Compound, Symmetry, System, measured, Theory, Remark, Result
ordered In0.375Ga0.625As, R3m, on the lattice of In3Ga5P8, -, MS1, -, theoretical minimum vertical band gap 0.551 eV
niobium disulfide, R-3m, -1.5% biaxial strain in the (0001) plane, "unstrained NbS2 (2H, P63/mmc): band gap = 0 eV (a metal, no gap)", HSE06+D3(BJ), -, theoretical energy gap 0.00 eV
Cs2SrCdCl6, Fm-3m, +1.6% biaxial strain in the (110) plane, -, DD-PBE0, -, theoretical energy gap 7.31 eV
Cd2CaC3N6, C2/m, -, -, DFT (LDA), -, E_f -0.39 eV atom⁻¹
InPd2, Fd-3m, -, "InPd2 (Pnma): formation enthalpy = -181.2 kJ/mol, or -0.6261 eV/atom (powder, 320 K, liquid-tin solution calorimetry)", DFT-r2SCAN, -, E_f -0.22 eV atom⁻¹
AlRh2Ta, P4/mmm, -, -, PET-OMAD-S (machine-learned potential), -, C44 113.5 GPa; VRH Poisson's ratio 0.294; longitudinal sound velocity vl (polycrystalline) 5.402 km/s; isotropic aggregate VS 2.920 km/s; elastic Debye temperature θD 400.0 K
Tl2KRbBrCl3, Pm, -, -, DFT-r2SCAN, -, static k value 10.8
GaIn3AsP3, R3m, -, -, r2SCAN+rVV10, -, E_f -0.35 eV atom⁻¹
TcLiRb2O4, I-4, -, -, MACE-MPA-0 (machine-learned potential), -, E_f -1.72 eV atom⁻¹
ordered Mg0.5Zn0.5Cu, P4/mmm, -, -, DFT-r2SCAN, -, density ρ 6.613 g/cm^3; avg. NN distance rNN 2.624 Å; length of lattice vector a 4.007 Å; c lattice constant 3.390 Å; mean distance between the copper site and the 12 closest atoms 2.694 Å
InNaS2, P-3m1, -, InNaS2 (R-3m): volume = 20.76 Å³/atom (diffraction), vdW-DF-C09, -, volume 21.3 Å^3/atom
CoRhFeGa, Pmmm, -, -, DFT-HSE06, -, theoretical energy gap 0.00 eV
ordered Ta0.5Nb0.5Mo, F-43m, -, -, rSCAN, -, volume 16.6 Å^3/atom
NbIr3, Pm-3m, +1% uniaxial strain along [110], unstrained NbIr3 (Pm-3m): volume = 14.72 Å³/atom (diffraction), DFT-HSE06, -, volume 14.7 Å^3/atom
Ra2ScBiO6, Fm-3m, -, -, DFT-r2SCAN, -, "lowest q = 0 optical phonon frequency ν_opt (minus sign if imaginary) 90.72 cm^-1; relative permittivity εr (electronic contribution, averaged over directions) 4.803; directionally averaged long-wavelength refractive index 2.192; optical anisotropy Δn (ne − no) 0.000"
Ti2BN, Cmcm, -, -, DFT-PBEsol, -, theoretical energy gap 0.00 eV
SnCuPd2, I4/mmm, -4.5% biaxial strain in the (010) plane, -, DFT-HSE06, -, volume 15.2 Å^3/atom
MgGaAl, Imma, -, -, DFT-HSE06, -, E_f -0.04 eV atom⁻¹
CaPdSi, P4/nmm, -, -, DFT-HSE06, -, bulk elastic modulus 66 GPa
ZnBe4Se5, I-4m2, -, -, DFT-PBEsol, -, hole conductivity effective mass (directional harmonic mean) 0.380 m_e; arithmetic mean of the Voigt and Reuss shear moduli 46.68 GPa; Young's modulus (Voigt–Reuss–Hill average) 116.3 GPa; C11 145.8 GPa; C12 27.33 GPa
Ba4ZnBi5, C2/m, -, -, DFT-PBEsol, -, E_f -0.73 eV atom⁻¹
yttrium chromite, R-3c, -, -, PET-OMat-S (machine-learned potential), not the ground state; without LO-TO splitting, maximum zone-center phonon frequency (no LO-TO splitting) 684 cm^-1
Sn2HfSr2BaO9, P3m1, -, -, DFT-r2SCAN, -, lowest q = 0 optical phonon frequency ν_opt (minus sign if imaginary) -100.4 cm^-1
PtPd5, Cmmm, -, -, DFT-HSE06, -, E_f -0.02 eV atom⁻¹
ZnAu2InBa, I-4m2, -, -, DFT-HSE06, -, theoretical energy gap 0.00 eV
TiFe2Co2Au, Imm2, -, -, DFT-r2SCAN, doubtful, volume 13.1 Å^3/atom
Mo3TeS2Se3, Cm, -, -, r2SCAN+SOC, doubtful: it includes the strain energy of another functional's geometry, mixing energy relative to MoSSe and MoTeSe in the Cm structure 1.316 meV per atom
ScBrI2, C2/m, -, -, rVV10, doubtful, hole conductivity effective mass (directional harmonic mean) 0.722 m_e
Hf2ZrTiS4Se4, P1, -, -, evGW0@r2SCAN, -, theoretical energy gap 1.25 eV
Al5InAs3P3, P3m1, -1% biaxial strain in the (0001) plane, -, TASK, -, theoretical minimum vertical band gap 2.578 eV
AlAuSSe, Pm, on the lattice of InAlSSe, -, HSE06+D3(BJ), -, electronic density of states near the Fermi level (within about 0.2 eV) 0.310 states/eV per atom
SnZrBa2O6, I4/m, -, -, DFT-PBEsol, -, "lowest q = 0 optical phonon frequency ν_opt (minus sign if imaginary) 34.54 cm^-1; isotropic average of the lattice thermal conductivity tensor at room temperature 5.668 W/(m·K); basal-plane (⊥ c) lattice thermal conductivity at room temperature 5.831 W/(m·K); isotopically pure lattice thermal conductivity κ_pure at room temperature, averaged over x, y and z 5.717 W/(m·K)"